First-principles data

At the PBEsol level, tetragonal AgGaO2 in I-42d, no. 122 shows a V/N of 13.4 Å³/atom. In the lab, AgGaO2 (Pna21) shows a volume of 13.59 Å³/atom (293 K, diffraction).
At the PBEsol level, WC-type NNb (+2.4% biaxial strain in the (10-10) plane) shows a V/N of 11.0 Å³/atom. In the lab, unstrained NNb (P-6m2) shows a volume of 10.44 Å³/atom (diffraction).
According to SevenNet-l3i5 (machine-learned potential), tetragonal AuF4K in I4/mcm, no. 140 has a V/N of 18.4 Å³/atom. Measurements on it find a volume of 17.01 Å³/atom (diffraction).
According to LDA, tetragonal Fe3Ga in I4/mmm, no. 139 (remark: not the ground state) has a V/N of 10.7 Å³/atom. Experiment gives Fe3Ga (Pm-3m) a volume of 12.45 Å³/atom (diffraction).
At the PBE level, orthorhombic Co2Fe3Mn in Cmmm, no. 65 shows a V/N of 11.5 Å³/atom.
According to PBE, tetragonal ordered Hf0.25Zr0.75O2 in I-42m, no. 121 (-1.6% biaxial strain in the (110) plane) has a V/N of 11.2 Å³/atom.
At the PBEsol level, GeSi3 in R3m (at 3 GPa) shows a V/N of 20.1 Å³/atom.
At the PBEsol level, zinc-blende Sn0.5Ge0.5 shows a V/N of 28.6 Å³/atom.
At the PBE level, monoclinic AlGaInO6Sc in Cm, no. 8 (-1.5% uniaxial strain along [010]) shows a V/N of 11.7 Å³/atom.
At the PBEsol+D4 level, Au2BiCl in R3m (remark: doubtful: it relaxed to a cell whose proportions differ from the given one's by over 8%) shows a V/N of 23.9 Å³/atom.
At the LDA level, orthorhombic AsCs2IMg in Ima2, no. 46 shows a V/N of 39.8 Å³/atom.
At the PBEsol level, monoclinic Al3GaO12Zn6 in Cm, no. 8 shows a V/N of 10.7 Å³/atom.
At the PBE level, MnFe4Pd2Ni3 in P4mm (+1.5% uniaxial strain along [100]) shows a V/N of 12.6 Å³/atom.
At the rev-vdW-DF2 level, orthorhombic ordered RuCl1.5Br1.5 in Amm2, no. 38 (+2% uniaxial strain along [100]) shows a V/N of 24.4 Å³/atom.
According to PET-MAD-S 1.6 (machine-learned potential), yellow ITl has a V/N of 40.1 Å³/atom. When ITl (Cmcm) is measured, the volume is 38.86 Å³/atom (diffraction).
According to WC, monoclinic O6Sr2WZn (+0.75% biaxial strain in the (001) plane) has a V/N of 12.6 Å³/atom. Experimentally, unstrained O6Sr2WZn (P21/c) has a volume of 12.52 Å³/atom (diffraction).
According to MACE-MPA-0 (machine-learned potential), monoclinic CaCd2O4Zn in Pm, no. 6 (Pm order with 46% unlike pairs) has a V/N of 16.0 Å³/atom.
According to RPBE, orthorhombic BrCaCsI2 in Pmmm, no. 47 (+1% biaxial strain in the (001) plane) has a V/N of 48.9 Å³/atom.
At the WC level, monoclinic GeHfO8Zr2 in Cm, no. 8 shows a V/N of 13.4 Å³/atom.
According to SevenNet-l3i5 (machine-learned potential), Bi4AsO4Br in C2/m (-3% biaxial strain in the (001) plane) has a V/N of 19.5 Å³/atom.
According to PET-OMat-S (machine-learned potential), monoclinic AlFe3GeMo3 in Pm, no. 6 (+2.4% biaxial strain in the (010) plane) has a V/N of 14.3 Å³/atom.
At the PBEsol level, monoclinic O6Sr2TeZn in C2/m, no. 12 (+1.5% biaxial strain in the (001) plane) shows a V/N of 12.8 Å³/atom.
At the PET-OMat-S (machine-learned potential) level, hexagonal NTa in P-62m, no. 189 shows a V/N of 11.6 Å³/atom. In experiments on it, the volume is 11.34 Å³/atom (diffraction).
According to EAM (force field), tetragonal Fe2Ni3Pt3 in P4mm, no. 99 (-2% biaxial strain in the (001) plane) has a V/N of 12.2 Å³/atom.